Crystal & Space group & System & Method & Remark & Result & measured \\
\hline
VSe & Cmcm & +3% biaxial strain in the (001) plane & PBEsol & - & volume 17.1 Å³/atom & unstrained VSe (P63/mmc): volume 16.59 Å³/atom (diffraction) \\
NbCrN$_{2}$ & P-6m2, No. 187 & - & PBEsol & - & volume 9.4 Å³/atom & - \\
ZnCdMgO$_{3}$ & P3m1, No. 156 & -1% equibiaxial strain in (0001) & PBE & - & hole mass (harmonic mean over directions) 1.050 m_e & - \\
2H-silicon carbide & P6$_{3}$mc, No. 186 & +0.5% equibiaxial strain in (0001) & GW (G₀W₀@LDA) & - & calculated band gap 3.26 eV & unstrained SiC (2H, P63mc): band gap 3.2 eV \\
In3AlP4 & P-43m & -1.2% biaxial strain in the (001) plane & PBE0@PBE & - & calculated band gap 2.58 eV & In3AlP4 (alloy, P63mc): band gap 2.05 eV (nanostructure, 300 K, cathodoluminescence) \\
ordered Hf$_{0.25}$Zr$_{0.75}$O$_{2}$ & P-42m, No. 111 & - & r2SCAN+D3(BJ) & doubtful & hole mass (harmonic mean over directions) 1.533 m_e & - \\
TiAgAl & P3m1 & - & PBE & doubtful & shear modulus (Hill average) 34.00 GPa; Young's modulus (Hill average) 91.59 GPa; elastic constant C11 150.7 GPa; elastic constant C12 81.80 GPa; Poisson's ratio (Hill average) 0.347; longitudinal speed of sound in a polycrystal 4.931 km/s & - \\
PbMn$_{6}$Ge & P-6m2, No. 187 & - & LDA & - & density of states within about 0.2 eV of the Fermi level 1.285 states/eV per atom; spin polarisation near the Fermi level 49.90 %; largest spin moment on one atom 1.504 μB & - \\
CsCl-type RuSi & Pm-3m & - & RPBE & - & density of states within about 0.2 eV of the Fermi level 0.129 states/eV per atom; shear modulus (Hill average) 102.7 GPa; Young's modulus (Hill average) 270.9 GPa; elastic constant C11 483.3 GPa; elastic constant C12 131.4 GPa; elastic constant C44 70.52 GPa & - \\
TaBiBa$_{2}$O$_{6}$ & C2/m, No. 12 & - & PBE & - & volume 16.2 Å³/atom & - \\
Al3P2As & Imm2 & - & PBE & - & density 2.777 g/cm³; mean distance to the nearest neighbour 2.398 Å & - \\
Cu$_{5}$IrWTi$_{3}$ & Amm2, No. 38 & at a pressure of 8 GPa & PBEsol & - & volume 12.9 Å³/atom & - \\
NiCo$_{2}$Si$_{6}$ & Immm, No. 71 & at a pressure of 15 GPa & PET-OMAD-S (machine-learned potential) & - & volume 11.7 Å³/atom & - \\
zinc tin phosphide & Pmn2$_{1}$, No. 31 & - & PW91 & - & calculated band gap 0.36 eV & ZnSnP2 (I-42d): band gap 1.45 eV (298 K) \\
Sn$_{2}$Mn$_{2}$O$_{7}$ & Fd-3m, No. 227 & - & r2SCAN & - & largest spin moment on one atom 4.220 μB & - \\
TiWO$_{4}$ & Cmmm, No. 65 & +1.6% uniaxial deformation along [010] & CHGNet 0.3.0 (machine-learned potential) & doubtful: it relaxed to a cell whose proportions differ from the given one's by over 8% & volume 11.7 Å³/atom & - \\